DFT results

1. In2Ag5Cd (space group I4/mmm): vdW-DF-C09 (remark: doubtful: it includes the strain energy of another functional's geometry) energy of mixing from Ag3In and Cd3In in the Pm-3m structure -8.283 meV/atom
2. Si2CGe (space group P3m1), (11-20) surface, 3.4 Å film: GGA-PBEsol electron affinity 4.34 eV
3. Hf2SiGeO8 (space group P-1): GGA-PBEsol density 7.840 g/cm³, mean distance to the nearest neighbour 1.856 Å, lattice constant a 4.589 Å, lattice constant b 5.373 Å, lattice constant c 5.396 Å, mean distance from Si to its 6 nearest neighbours 1.821 Å
4. FeNiTe2 (space group P-3m1), (11-20) surface, 5.8 Å film: PET-OMat-S (machine-learned potential) surface energy 0.51 J/m2
5. C2Si (space group P3m1), (11-20) surface, 8.8 Å film: Tersoff (force field) surface energy 1.28 J/m2
6. NaCl-type thallium bromide: GGA-PBEsol lattice constant a 6.550 Å; vs observed: TlBr (Fm-3m): a = 6.56 Å (film)
7. ZrHf2S6 (space group P-3m1), Cl atom occupying a S lattice site (site 1 of 3), 1 in every 24 substituted: PBE+D3(BJ) substitution energy -0.30 eV
8. NiPtGeSi (space group P21/m): MACE-MPA-0 (machine-learned potential) shear modulus (Hill average) 56.88 GPa, Young's modulus (Hill average) 151.0 GPa, Poisson's ratio (Hill average) 0.328, longitudinal speed of sound in a polycrystal 4.685 km/s, transverse speed of sound in a polycrystal 2.372 km/s, elastic Debye temperature 324.2 K
9. hexagonal WSi2 (space group P6222), V substituting for W, 1 in 9: GGA-PBEsol (remark: doubtful) substitution energy -0.90 eV
10. AlGaIn2P4 (space group P3m1), Sn atom occupying an Al lattice site, 1 in every 4 substituted: GGA-PBE (remark: doubtful: it includes the strain energy of another functional's geometry) substitution energy 1.79 eV
11. Al3Co3Ti2 (space group R3m), (11-20)-oriented surface, 5.5 Å thick: GGA-PBEsol computed band gap 0.00 eV
12. cadmoselite (cadmium selenide), (11-20)-oriented surface, 4.3 Å thick: GGA-PBE electron affinity 3.70 eV; vs observed: CdSe (hexagonal, P63mc): electron affinity = 4.95 eV
13. W4Ta2CN5 (space group Cm): GGA-PBEsol density of states within about 0.4 eV of the Fermi level 0.387 states/eV per atom
14. TaSrO3 (space group R-3m): r²SCAN lattice constant a 5.700 Å, lattice constant c 6.984 Å, density 8.024 g/cm³, mean distance to the nearest neighbour 2.183 Å, mean distance from Ta to its 6 nearest neighbours 2.016 Å
15. AuAlTe2 (space group R3m): GGA-PBEsol lattice constant a 4.461 Å, lattice constant c 21.00 Å, density 6.595 g/cm³, mean distance to the nearest neighbour 2.637 Å, shortest distance between two atoms 2.571 Å
16. perovskite calcium stannate, (001)-oriented surface, 11.2 Å thick: GGA-PBE ionization energy 6.07 eV; vs observed: CaSnO3 (Pnma): ionisation energy = 8.207 eV (film, 17 nm, in situ UPS)